{"formula": "ScIn2GaN4", "sg": "Cm, No. 8", "xc": "GGA-PBE", "minimum optical phonon frequency ω_min at the Γ point (imaginary modes negative) [cm⁻¹]": 91.31}
{"formula": "TiPtSi", "sg": "F-43m, No. 216", "case": "[001] axis strained uniaxially by +1%", "xc": "GGA-PBE", "E(ε) − E(0) [meV per atom]": 0.610, "applied uniaxial stress (σ > 0 for tension) [GPa]": 1.228}
{"formula": "β-gallium nitride", "case": "[111] axis strained uniaxially by +1.5%", "xc": "GW (G₀W₀@PBE)", "calculated min. direct gap [eV]": 2.593, "experiment": "unstrained GaN (zincblende, F-43m): band gap 3.3 eV (0 K, direct)"}
{"formula": "SnGeSe2", "case": "nanosheet, both in-plane lattice constants changed by +1.2%", "xc": "GGA-PBE", "E(ε) − E(0) [meV per atom]": 1.673, "avg. in-plane σ2D (tension > 0) [N/m]": 0.535}
{"formula": "Cr2F3Cl3", "case": "sheet, +0.8% uniaxial strain in its plane, at right angles to a shortest lattice vector", "xc": "GGA-PBEsol", "largest single-site spin moment (m_max) [μ_B]": 2.716, "E(ε) − E(0) [meV per atom]": 0.202, "uniaxial membrane stress (negative in compression) [N/m]": 0.385}
{"formula": "gallium phosphide (GaP)", "sg": "R-3m, No. 166", "case": "biaxially strained by +1% in the (11-20) plane, cell otherwise fixed", "xc": "GGA-PBEsol", "minimum optical phonon frequency ω_min at the Γ point (imaginary modes negative) [cm⁻¹]": 71.60}
{"formula": "Ti4CN3", "sg": "C2/m, No. 12", "case": "-2% (010) biaxial strain", "xc": "GGA-PBE", "length of lattice vector a [Å]": 9.819, "unit-cell parameter b [Å]": 3.051, "lattice parameter c [Å]": 5.121, "ρ [g/cm^3]": 5.396, "average distance from each atom to its closest neighbor [Å]": 2.088, "minimum distance from Ti to its nearest neighbors [Å]": 2.083}
{"formula": "GaYN2", "sg": "Cm", "xc": "PET-MAD-S 1.6 (machine-learned potential)", "minimum optical phonon frequency ω_min at the Γ point (imaginary modes negative) [cm⁻¹]": 85.47}
{"formula": "RuWO5", "sg": "Amm2", "case": "-0.75% biaxial strain in the (100) plane", "xc": "GGA-PBEsol", "length of lattice vector a [Å]": 3.731, "unit-cell parameter b [Å]": 3.875, "lattice parameter c [Å]": 12.19, "ρ [g/cm^3]": 6.880, "average distance from each atom to its closest neighbor [Å]": 1.871, "minimum distance from O to its nearest neighbors [Å]": 1.782}
{"formula": "PbSiS3", "sg": "R3c, No. 161", "case": "[0001] axis strained uniaxially by +2%", "xc": "GGA-PBEsol", "volume per atom [Å³/atom]": 27.0}
{"formula": "GaBNP", "sg": "P3m1, No. 156", "xc": "PBE0@PBE", "calculated VBM–CBM gap [eV]": 1.91}
{"formula": "CSi2", "sg": "P-3m1, No. 164", "xc": "GGA-PBEsol", "ρ [g/cm^3]": 2.515, "average distance from each atom to its closest neighbor [Å]": 1.999, "length of lattice vector a [Å]": 3.491, "lattice parameter c [Å]": 8.529, "average distance from the C site to its 4 nearest neighbors [Å]": 2.014}
{"formula": "InGaP2", "sg": "P3m1, No. 156", "case": "under +3.6% shear between [1-100] and [11-20]", "xc": "GFN1-xTB (tight binding)", "remark": "without LO-TO splitting", "highest-frequency Γ mode without LO–TO splitting [cm⁻¹]": 342, "experiment": "unstrained InGaP2 (alloy, F-43m): highest zone-centre phonon 372 cm⁻¹ (infrared transmission)"}
{"formula": "PbGe", "sg": "F-43m", "case": "+2.25% biaxial strain in the (110) plane", "xc": "PET-OMat-S (machine-learned potential)", "E(ε) − E(0) [meV per atom]": 8.353, "direction-averaged in-plane stress σip (positive for tension) [GPa]": 1.747}
{"formula": "Al2CS", "sg": "R3m, No. 160", "case": "[1-100] axis strained uniaxially by -1%", "xc": "GGA-PBEsol", "volume per atom [Å³/atom]": 15.3}
{"formula": "scandia (Sc2O3)", "sg": "R3m, No. 160", "case": "[11-20] axis strained uniaxially by -2.4%", "xc": "GGA-PBE", "volume per atom [Å³/atom]": 12.5, "experiment": "unstrained Sc2O3 (Ia-3): volume 11.92 Å³/atom (diffraction)"}
{"formula": "SnGe3Se4", "sg": "Pm, No. 6", "case": "[010] axis strained uniaxially by -1.5%", "xc": "GW (G₀W₀@PBE)", "calculated VBM–CBM gap [eV]": 0.81}
{"formula": "La2TiGaO6", "sg": "P4/mmm", "xc": "GGA-PBE", "DOS at EF [states/eV per atom]": 0.313, "largest single-site spin moment (m_max) [μ_B]": 0.450}
{"formula": "AlB3N4", "sg": "Imm2", "case": "at 0.5 GPa", "xc": "GFN1-xTB (tight binding)", "calculated VBM–CBM gap [eV]": 0.61}
{"formula": "MnGeS2", "sg": "C2/m, No. 12", "xc": "GGA-PBE", "largest single-site spin moment (m_max) [μ_B]": 4.199}
{"formula": "Ag2CeAs2", "sg": "P-3m1", "case": "-1.5% biaxial strain in the (10-10) plane, other dimensions held", "xc": "GGA-PBE", "remark": "without LO-TO splitting", "highest-frequency Γ mode without LO–TO splitting [cm⁻¹]": 178}
{"formula": "GaInY2N4", "sg": "P4/mmm", "xc": "r²SCAN", "remark": "doubtful", "D(E) averaged from about 0.2 eV below to about 0.2 eV above EF [states/eV per atom]": 0.029}
{"formula": "HfMn6Sn6", "sg": "P6/mmm", "case": "no spin", "xc": "GGA-PBEsol", "remark": "doubtful", "D(E) averaged from about 0.4 eV below to about 0.4 eV above EF [states/eV per atom]": 1.681}
{"formula": "GaVC2", "sg": "Cm", "case": "+4.5% biaxial strain in the (001) plane", "xc": "HSEsol", "calculated min. direct gap [eV]": 1.140}